Simulation summary

| crystal | symmetry | case | expt. | theory | remark | calculated band gap [eV] |
|---|---|---|---|---|---|---|
| SnSeS | Imma | (110) surface, 13.3 Å film | SnSeS (alloy, P-3m1): band gap 1.59 eV (nanostructure, diffuse reflectance) | HSE06@PBE | - | 1.21 |
| GeS2 | P4_2/nmc, tetragonal | - | GeS2 (phase not stated): band gap 3.4 eV | r2SCAN+D3(BJ) | - | 1.52 |
| ZrN | P6_3/mmc, hexagonal | - | ZrN (Fm-3m): band gap 0 eV (a metal, no gap) | revPBE | - | 0.00 |
| HfSn2S2Se4 | Cm | - | - | HSE06@PBE | - | 1.04 |
| beta-ZrNCl | - | sheet, 2-layer-thick film | bulk ZrNCl (R-3m): band gap 2.5 eV | revPBE | - | 1.85 |
| CoFe | Cmmm, orthorhombic | (010) surface plane, 6.0 Å thick layer | bulk CoFe (phase not stated): band gap 0 eV (metallic, no gap) | PBEsol | - | 0.00 |
| BN | P-6m2 | sheet, 1 layer | BN (P-6m2): optical gap 6.15 eV (nanostructure, 1 layer, 4 K, deep-UV reflectance contrast) | rVV10 | - | 4.51 |
| ordered Sr1.5Ca1.5AuHg | Amm2, orthorhombic | - | - | PBE+D3 | - | 0.00 |
| CsO3Cl | Pmn2_1, orthorhombic | (100) surface plane, 16.4 Å thick layer | - | HSE06@PBE | - | 6.56 |
| Al2GaP3 | Cmc2_1, orthorhombic | - | - | PBE | - | 1.69 |
| HgTe | F-43m | - | band gap 0 eV (a semimetal, at an unstated temperature) | PBE+D3 | - | 0.00 |
| trigonal BaSi2 | P-3m1 | (11-20) surface, 10.1 Å film | bulk BaSi2 (orthorhombic BaSi2 type, Pnma): band gap 1.3 eV (300 K, indirect) | RPBE+D3 | - | 0.00 |
| In6S7 | P2_1/m, monoclinic | - | band gap 0.64 eV (single crystal, electrical conductivity and Hall coefficient against temperature) | PBEsol | doubtful: the gap is so narrow that the bands may be crossed or inverted | 0.04 |
| hexagonal GaN | - | - | band gap 3.5 eV (wurtzite) | PBE+D3(BJ) | - | 2.03 |
| KBi2 | I4_1/amd, tetragonal | - | KBi2 (Fd-3m): band gap 0 eV (a metal, no gap) | PBE+D4 | - | 0.00 |
| Ti5AlI2 | I4/mmm, tetragonal | - | - | LDA | - | 0.00 |
| InS | P6_3/mmc, hexagonal | sheet, 3-layer-thick film | bulk InS (β, orthorhombic, Pnnm): band gap 2.07 eV (indirect) | LDA | - | 1.02 |
| ordered Zr0.75Ti0.25Se2 | - | sheet | - | GFN1-xTB (tight binding) | - | 0.00 |
| B1 InAs | - | (001) surface plane, 14.1 Å thick layer | bulk InAs (phase not stated): band gap 0.36 eV (300 K, thermal band gap) | PW91 | - | 0.00 |
| SrFe2As2 | I4/mmm, tetragonal | (101) surface plane, 3.8 Å thick layer | - | r²SCAN | - | 0.00 |
| CdHgTe2 | P3m1 | - | - | HSE06+D4 | - | 0.66 |
| CdI2-type FeBr2 | P-3m1 | sheet, 3 layers | - | rev-vdW-DF2 | - | 0.00 |
| ordered In0.5Ga0.5Se0.5Te0.5 | - | sheet | - | HSE06@PBE | - | 2.14 |
| LaRu3SiGe | P63/mmc | - | - | PBEsol | - | 0.00 |